First-principles data

## AuCoO2 in P63/mmc
DFT (r2SCAN) results
calculated lowest direct bandgap: 1.431 eV

## Mo10Fe4Al in Amm2
DFT-PBE results
average volume per atom: 14.3 Å3/atom

## Ba2AgLiTe2F2 in P-4m2
DFT-PBEsol results
electron band mass: 0.30 m0

## YScAu2Si2 in P3m1
DFT (LDA) results
average DOS within approximately ±0.2 eV of the Fermi level: 0.474 states/eV per atom

## Zr6GaSi in P-6m2
DFT (r2SCAN) results
spectral reflectance at 589 nm: 56.08 %
index of refraction n for 589 nm light: 3.399
k at 589 nm: 3.406
index of refraction n for 193 nm light: 1.669
k at 193 nm: 2.577

## CuAu-ordered copper indium sulfide in P-4m2, under biaxial strain of +0.8% in the (001) plane
hybrid DFT (HSE06) results
cell parameter a: 3.976 Å
unit-cell edge length c: 5.455 Å
crystallographic density D_x: 4.670 g/cm3
mean NN distance: 2.379 Å
minimum first-shell coordination distance d_min of S: 2.345 Å
maximum distance from S to its first-shell neighbors: 2.481 Å
lab value: unstrained CuInS2 (chalcopyrite, I-42d): density = 4.75 g/cm³; unstrained CuInS2 (P-4m2): a = 3.932, c = 5.498 Å (single crystal, single-crystal X-ray diffraction)

## LaLi5 in F-43m
hybrid DFT (HSE06) results
calculated bandgap energy: 0.00 eV

## Ti2V2C3 in C2/m
DFT-PBEsol results
enthalpy of formation: -0.78 eV/atom

## SrMgAg2In2 in P-3m1, +1% biaxial strain in the (0001) plane
DFT (r2SCAN) results
cell parameter a: 4.805 Å
unit-cell edge length c: 7.573 Å
crystallographic density D_x: 6.112 g/cm3
mean NN distance: 2.960 Å
minimum first-shell coordination distance d_min of In: 2.786 Å
maximum distance from In to its first-shell neighbors: 3.536 Å

## NbMoAl6 in P4/mmm, -4.5% uniaxial strain parallel to [001]
optB88-vdW results
average volume per atom: 15.2 Å3/atom

## Sc6Bi2SbS3 in C2/m
DFT (r2SCAN) results
calculated bandgap energy: 0.00 eV

## silver indium selenide in R3m, Pm-type order, 50% pairs of dissimilar atoms
HSE12 results
calculated bandgap energy: 0.00 eV
lab value: AgInSe2 (chalcopyrite, I-42d): band gap = 1.23 eV

## HgSnSe in R3m
DFT (LDA) results
remark: doubtful: it includes the strain energy of another functional's geometry
enthalpy of formation: 0.10 eV/atom

## Ta5C3As2 in R-3m
PET-OMat-S (machine-learned potential) results
enthalpy of formation: -0.58 eV/atom

## Zn3PdGa3Sn2 in P-62m
PET-MAD-S 1.6 (machine-learned potential) results
remark: doubtful: it relaxed to a cell whose proportions differ from the given one's by over 8%; without LO-TO splitting
ω_max(Γ): 190 cm-1

## Y2CuAgO4 in P-6m2
DFT (r2SCAN) results
average volume per atom: 15.9 Å3/atom